Simulation summary

Calculations on tetragonal TaRuRhAl (space group P4mm, #99) with rSCAN yield a mean density of states in a window of roughly ±0.2 eV centred on E_F of 0.561 states/eV per atom and a ⟨v_F⟩ of 4.523 10⁵ m/s.
With WC, we obtain for half-Heusler MgPdSb (space group F-43m) a mean density of states in a window of roughly ±0.2 eV centred on E_F of 0.409 states/eV per atom and a ⟨v_F⟩ of 8.195 10⁵ m/s.
Calculations on LiAlSi (space group P4/nmm) with PBE+D3(BJ) yield a mean density of states in a window of roughly ±0.2 eV centred on E_F of 0.165 states/eV per atom.
With PBE+D3, we obtain for BaGe (space group Cmcm) a mean density of states in a window of roughly ±0.2 eV centred on E_F of 0.331 states/eV per atom and a ⟨v_F⟩ of 3.600 10⁵ m/s.
With r2SCAN meta-GGA, we obtain for AuCuAl2 (space group P3m1) (remark: doubtful) a mean density of states in a window of roughly ±0.2 eV centred on E_F of 0.251 states/eV per atom.
Calculations on trigonal TaVN (space group P3m1, #156) (at the lattice parameters of TaNbN) with RPBE yield a mean density of states in a window of roughly ±0.2 eV centred on E_F of 0.555 states/eV per atom and a ⟨v_F⟩ of 3.986 10⁵ m/s.
With DFT (PBEsol), we obtain for hexagonal WVN2 (space group P-6m2, #187) (at the lattice parameters of TaVN2) a mean density of states in a window of roughly ±0.2 eV centred on E_F of 0.498 states/eV per atom and a ⟨v_F⟩ of 4.295 10⁵ m/s.
Calculations on L12 NbIr3 (at the lattice parameters of HfIr3) with DFT (PBEsol) yield a mean density of states in a window of roughly ±0.2 eV centred on E_F of 0.407 states/eV per atom, a ⟨v_F⟩ of 5.895 10⁵ m/s, a direction-averaged Drude plasma frequency of 5.372 eV and a (ρλ)_avg over directions of 12.55 10⁻¹⁶ Ω m².
Calculations on beta′-AgCd (uniaxial [111] strain of +2.4%) with rev-vdW-DF2 yield a mean density of states in a window of roughly ±0.2 eV centred on E_F of 0.251 states/eV per atom and a ⟨v_F⟩ of 15.51 10⁵ m/s.
With DFT-LDA, we obtain for trigonal Ag3Sn (space group P-3m1, #164) a mean density of states in a window of roughly ±0.2 eV centred on E_F of 0.286 states/eV per atom and a ⟨v_F⟩ of 11.37 10⁵ m/s.
Calculations on tetragonal NbAlC (space group P4/nmm, #129) with DFT (PBEsol) yield a mean density of states in a window of roughly ±0.2 eV centred on E_F of 0.432 states/eV per atom.
Calculations on tetragonal RuNiAl2 (space group P4/mmm, #123) with DFT (PBEsol) yield a mean density of states in a window of roughly ±0.2 eV centred on E_F of 0.355 states/eV per atom, a ⟨v_F⟩ of 5.287 10⁵ m/s, a G_Hill of 108.8 GPa, a VRH Young's modulus of 274.5 GPa, an elastic constant C11 of 303.4 GPa and an elastic constant C12 of 139.9 GPa.
With DFT (PBEsol), we obtain for hexagonal silver oxide (space group P-3m1, #164) (at the lattice parameters of Ag2F) a mean density of states in a window of roughly ±0.2 eV centred on E_F of 0.857 states/eV per atom and a ⟨v_F⟩ of 2.440 10⁵ m/s.
Calculations on CaZn5 (space group P6/mmm) (on the lattice of CaCu5) with r2SCAN meta-GGA yield a mean density of states in a window of roughly ±0.2 eV centred on E_F of 0.272 states/eV per atom, a direction-averaged Drude plasma frequency of 6.581 eV, a free-carrier plasma energy in the ab plane of 6.295 eV, a bare c-axis plasma frequency ω_p,c of 7.117 eV, a (ρλ)_avg over directions of 11.27 10⁻¹⁶ Ω m² and a (ρλ)_ab of 11.70 10⁻¹⁶ Ω m².
Calculations on body-centered cubic lithium (under biaxial strain of -2.25% in the (111) plane, other dimensions fixed) with r2SCAN meta-GGA yield a mean density of states in a window of roughly ±0.2 eV centred on E_F of 0.434 states/eV per atom, a ⟨v_F⟩ of 9.254 10⁵ m/s, a direction-averaged Drude plasma frequency of 7.066 eV, a free-carrier plasma energy in the ab plane of 7.098 eV, a bare c-axis plasma frequency ω_p,c of 7.004 eV and a (ρλ)_avg over directions of 9.369 10⁻¹⁶ Ω m². In experiments on unstrained Li (Im-3m), the plasma energy is 6.4 eV (Drude fit to optical data).
Calculations on β-CoGa with DFT (PBEsol) yield a mean density of states in a window of roughly ±0.2 eV centred on E_F of 0.596 states/eV per atom, a ⟨v_F⟩ of 2.785 10⁵ m/s, a G_Hill of 74.89 GPa, a VRH Young's modulus of 199.9 GPa, an elastic constant C11 of 248.6 GPa and an elastic constant C12 of 177.8 GPa.
Calculations on trigonal PtRu2 (space group P-3m1, #164) with r2SCAN meta-GGA yield a mean density of states in a window of roughly ±0.2 eV centred on E_F of 0.995 states/eV per atom, a ⟨v_F⟩ of 5.433 10⁵ m/s, a direction-averaged Drude plasma frequency of 8.168 eV, a free-carrier plasma energy in the ab plane of 8.996 eV, a bare c-axis plasma frequency ω_p,c of 6.189 eV and a (ρλ)_avg over directions of 4.719 10⁻¹⁶ Ω m².
With DFT (PBE), we obtain for trigonal SrCu2Sb2 (space group P-3m1, #164) a mean density of states in a window of roughly ±0.2 eV centred on E_F of 0.482 states/eV per atom.
With PBEsol+SOC, we obtain for tetragonal LaAgPb2 (space group P4/nmm, #129) a mean density of states in a window of roughly ±0.2 eV centred on E_F of 0.528 states/eV per atom.
Calculations on Ta3Ni (space group Pm-3m) (on the lattice of Mo3Ni) with DFT (PBE) yield a mean density of states in a window of roughly ±0.2 eV centred on E_F of 1.082 states/eV per atom, a ⟨v_F⟩ of 4.007 10⁵ m/s and a maximum atom-resolved spin moment of 0.000 μB.
Calculations on NiAs-type SnCu (space group P63/mmc, #194) with r2SCAN meta-GGA yield a mean density of states in a window of roughly ±0.2 eV centred on E_F of 0.299 states/eV per atom, a ⟨v_F⟩ of 11.73 10⁵ m/s, a direction-averaged Drude plasma frequency of 8.306 eV, a free-carrier plasma energy in the ab plane of 8.609 eV, a bare c-axis plasma frequency ω_p,c of 7.664 eV and a (ρλ)_avg over directions of 9.082 10⁻¹⁶ Ω m².
Calculations on body-centered cubic niobium (at p = 15 GPa) with DFT (PBE) yield a mean density of states in a window of roughly ±0.2 eV centred on E_F of 1.358 states/eV per atom, a ⟨v_F⟩ of 6.141 10⁵ m/s, a direction-averaged Drude plasma frequency of 10.10 eV and a (ρλ)_avg over directions of 3.608 10⁻¹⁶ Ω m². In the lab, Nb (Im-3m) at ambient pressure shows a plasma energy of 7.91 eV (from infrared Drude fit, optical) and a product of resistivity and mean free path of 3.72 10⁻¹⁶ Ω m² (the material constant of Mayadas et al.).
Calculations on rock-salt tin arsenide with DFT (PBE) yield a mean density of states in a window of roughly ±0.2 eV centred on E_F of 0.336 states/eV per atom and a ⟨v_F⟩ of 14.27 10⁵ m/s.
With WC, we obtain for hexagonal TiWAlC (space group P63mc, #186) a mean density of states in a window of roughly ±0.2 eV centred on E_F of 0.424 states/eV per atom.